We ran GGA-PBEsol on the calcium manganese nitride CaMnN2 (P63/mmc) (AFM stacking of FM (10-10) layers) and found that its largest on-site spin moment is 2.448 μB.
When the cobalt copper arsenide Co2CuAs (Pnma) is calculated with GGA-PBE, the largest on-site spin moment is 0.920 μB.
We ran SCAN on the manganese sulfide MnS (P63/mmc) (-0.8% uniaxial strain parallel to [11-20]) and found that its largest on-site spin moment is 4.214 μB. Measurements on unstrained MnS (α, Fm-3m) find an ordered moment of 5 μB (for Mn, low temperature, neutron diffraction).
When the sodium manganese oxide NaMnO2 (P2/c) (biaxial ε∥ = -2.4%, (010) plane) is calculated with PBE+U, the largest on-site spin moment is 3.753 μB. In the lab, unstrained NaMnO2 (C2/m) shows an ordered moment of 2.92 μB (for Mn).